With a hybrid's calculation of manganese's light (HSE06 ΔSCF on r2SCAN+U's structure, scaled to measurement), we obtain for clinoenstatite-type MgGeO₃ a Mn²⁺ emission energy of 1.811 eV.
Calculations on the (120) tetragonal FeIr₄ surface (I4/m, no. 87) with r2SCAN+rVV10 yield a γ_surf of 3.37 J/m2.
With RPBE, we obtain for the (10-14) surface of ZrNbC2 (R-3m) (remark: on (10−14), nearest to C and Zr) a dissociative adsorption barrier of gas-phase H₂O (RPBE) of 0.01 eV, a dissociation barrier of adsorbed H₂O (RPBE) of 0.40 eV, a RPBE transition-state energy for H₂O dissociation of 0.01 eV and a final-state energy E_FS for H₂O dissociation (adjacent fragments, RPBE) of -0.59 eV.
Calculations on cubic Zr₂Ir (Fd3̄m, no. 227) with r2SCAN meta-GGA yield a Wulff shape elongation of 1, an equilibrium crystal shape (ECS) flatness of 1, a mean surface energy of the equilibrium morphology of 1.84 J/m2, a formation energy of a 5-nanometer particle of -0.409 eV per atom and an equilibrium crystal shape (ECS) sphericity Ψ of 0.98.
Calculations on wolframite-type ScNbO4 (P2/c) with r2SCAN meta-GGA yield a Wulff shape elongation of 1.22, an equilibrium crystal shape (ECS) flatness of 1.204, a Wulff area fraction of the main facet family of 23 %, a mean surface energy of the equilibrium morphology of 1.16 J/m2, a formation energy of a 5-nanometer particle of -3.252 eV per atom and an equilibrium crystal shape (ECS) sphericity Ψ of 0.93.
With r2SCAN meta-GGA, we obtain for rhombohedral Ca₃SeO₆ (R3̄, no. 148) a calculated electronic band gap of 3.72 eV.
Calculations on triclinic NiSb₇As₂₄Te₄₈ (P1, no. 1) with r2SCAN+rVV10 yield a crystallographic density D_x of 5.94 g/cc, an energy relative to the most stable decomposition products of 35 meV/atom, a cohesive energy of 2.74 eV per atom and a density of states at the Fermi level of 0.00 per eV per atom.
With HSE06 hybrid DFT, we obtain for monoclinic LiNO₂·H₂O (P2₁/c, no. 14) a calculated electronic band gap of 4.79 eV.
Calculations on the (100) sulvanite-type Cu₃VSe₄ surface with r2SCAN meta-GGA yield a γ_surf of 0.49 J/m2.
With r2SCAN+rVV10, we obtain for the (021) surface of HfAu3 (Pmmn) an E_vac − E_F of 4.70 eV.
With r2SCAN+rVV10, we obtain for the Fᵢ defect in tetragonal Ga₂BiP (I4̄2d, no. 122) a relaxation volume of one F interstitial of 5.7 Å3 and a change in total magnetization of the cell upon insertion of one F atom of 0.00 Bohr magnetons.
With r2SCAN meta-GGA, we obtain for monoclinic Mn₉Co₈CdAl₁₈ (C2/m, no. 12) a net magnetization of 0.61 μ_B/atom.
With r2SCAN+rVV10, we obtain for monoclinic Co₄ZnGa₁₁ (P2/m, no. 10) a crystallographic density D_x of 7.36 g/cc, an energy relative to the most stable decomposition products of 1 meV/atom, a cohesive energy of 3.63 eV per atom and a density of states at the Fermi level of 0.35 per eV per atom.
With r2SCAN, against HSE06's band edges, we obtain for the Coᵢ defect in α-Bi₂Mo₃O₁₂ a donor ionization energy of 0.59 eV and a distance of the deepest charge transition level from the closer band edge of 1.04 eV.
Calculations on RhTe (P63/mmc) with r2SCAN+rVV10 yield an enthalpy of formation of -0.35 eV per atom.
With r2SCAN meta-GGA, we obtain for hexagonal Ti₂V₂SiC₃ (P6₃/mmc, no. 194) a rigidity modulus of 150 GPa and a tensile modulus of 370 GPa.
Calculations on monoclinic La₅Cu₂ (C2/c, no. 15) with r2SCAN meta-GGA yield an enthalpy of formation of -0.07 eV per atom.
Calculations on the Cr_As defect in orthorhombic Ag₃AsS₄ (Pmn2₁, no. 31) with r2SCAN, against HSE06's band edges yield a donor ionization energy of 0.99 eV, an acceptor level above the VBM of 1.01 eV and a distance of the deepest charge transition level from the closer band edge of 0.57 eV.
With r2SCAN meta-GGA, we obtain for Al2GeSe (I-42d) an energy separation to the next conduction band at the CBM of 0.06 eV, a closest approach in energy of the top valence band to the next lower band around the VBM of 0.01 eV, a hole effective mass in the lightest direction of 0.49 mₑ, a largest principal effective mass of holes of 0.76 mₑ, an energy separation between the VBM and the opposite-spin valence band edge of 0.00 eV and a separation ΔE between the top valence band and the next lower band at the hole band edge of 0.43 eV.
Calculations on the (100) monoclinic Zn₂MnTa₂O₈ surface (C2/c, no. 15) with r2SCAN+U yield a γ_surf of 0.74 J/m2.
With r2SCAN meta-GGA, we obtain for the (110) monoclinic La₄B₂N₅ surface (C2/m, no. 12) a γ_surf of 1.08 J/m2.
With an estimate of Ce³⁺'s light (r2SCAN+U ΔSCF and a learned potential's force constants, scaled to measurement), we obtain for cubic LiSr₄B₃N₆ (Im3̄m, no. 229) an estimated E_em (Ce³⁺, 5d→4f) of 2.40 eV.
With RPBE, we obtain for the (101) surface of ScNiSi (Pnma) a DFT-RPBE adsorption energy E_ads of H of -0.64 eV.
With r2SCAN meta-GGA, we obtain for the neutral V_Ca defect in orthorhombic CaSc₂O₄ (Pnma, no. 62) (under calcium-rich conditions) an E_form of 8.82 eV.
Calculations on triclinic Pt₇Ge(SO₄)₈ (P1̄, no. 2) with HSEsol yield a calculated E_g^SOC of 2.93 eV, a crystallographic density D_x of 5.15 g/cc and an energy relative to the most stable decomposition products of 67 meV/atom.
Calculations on SrIr2Ga3 (Cmcm) with r2SCAN meta-GGA yield an average volume per atom of 18.8 Å3/atom.
With r2SCAN meta-GGA, we obtain for the (105) tetragonal Fe₂Co₂Al surface (I4/mmm, no. 139) a γ_surf of 2.84 J/m2.
Calculations on GdPt2Sn (P63/mmc) with r2SCAN meta-GGA yield an enthalpy of formation of -1.03 eV per atom.
Calculations on tetragonal LaCu₂Cd₉ (I4₁/amd, no. 141) with r2SCAN meta-GGA yield an enthalpy of formation of -0.17 eV per atom.
With the study of a defect (r2SCAN+rVV10, against HSE06's band edges), we obtain for the As_Te defect in hexagonal ZnTe (P6₄22, no. 181) a defect formation energy E_f (E_F at midgap, most favorable chemical potentials) of 0.10 eV.
With r2SCAN+U, we obtain for monoclinic Ca₁₅Cu₁₆CrO₃₂ (C2/m, no. 12) a crystallographic density D_x of 4.83 g/cc, an energy relative to the most stable decomposition products of 49 meV/atom and a density of states at the Fermi level of 0.08 per eV per atom.
With r2SCAN meta-GGA, we obtain for the (041) monoclinic TcAl₄ surface (Cm, no. 8) a γ_surf of 1.49 J/m2.